Simulation summary

We ran r2SCAN meta-GGA on monoclinic gadolinium niobate (GdNbO4) in P2/c, No. 13 and found that its volume per atom is 13 Å3/atom.
When orthorhombic NaGe2N3 in Cmc2_1, No. 36 is calculated with r2SCAN meta-GGA, the volume per atom is 12 Å3/atom.
We ran r2SCAN meta-GGA on CuSO4·H2O in P-1 and found that its volume per atom is 10 Å3/atom. Experimentally, it has a volume of 9.69 Å³/atom (100 K, diffraction).
When tetragonal barium nickel sulfide (BaNiS2) in P4/nmm, No. 129 is calculated with r2SCAN meta-GGA, the volume per atom is 22 Å3/atom. In experiments on it, the volume is 21.82 Å³/atom (diffraction).
When Ba3MgRhO6 in R-3c is calculated with r2SCAN meta-GGA, the volume per atom is 15 Å3/atom.
We ran r2SCAN meta-GGA on monoclinic strontium silver zirconium sulfide (Sr2Ag2ZrS5) in C2/m, No. 12 and found that its volume per atom is 23 Å3/atom.
When MnNbF6 in P-1 is calculated with r2SCAN+U, the volume per atom is 15 Å3/atom. When MnNbF6 (R-3) is measured, the volume is 15.07 Å³/atom (4 K, diffraction).
We ran r2SCAN meta-GGA on orthorhombic strontium platinum oxide (SrPtO3) in Cmcm, No. 63 and found that its volume per atom is 12 Å3/atom.
We ran r2SCAN+rVV10 on rhombohedral zirconium nitride bromide (ZrNBr) in R-3m, No. 166 and found that its volume per atom is 19 Å3/atom. In experiments on ZrNBr (Pmmn), the volume is 21.37 Å³/atom (diffraction).
When cubic yttrium bismuth oxide (YBi12O20) in I23, No. 197 is calculated with r2SCAN meta-GGA, the volume per atom is 16 Å3/atom.
When BaNpO4(OH)·H2O in P-1 is calculated with r2SCAN meta-GGA, the volume per atom is 13 Å3/atom.
We ran r2SCAN meta-GGA on hexagonal yttrium nitride (YN) in P6_3/mmc, No. 194 and found that its volume per atom is 17 Å3/atom. When YN (Fm-3m) is measured, the volume is 14.65 Å³/atom (diffraction).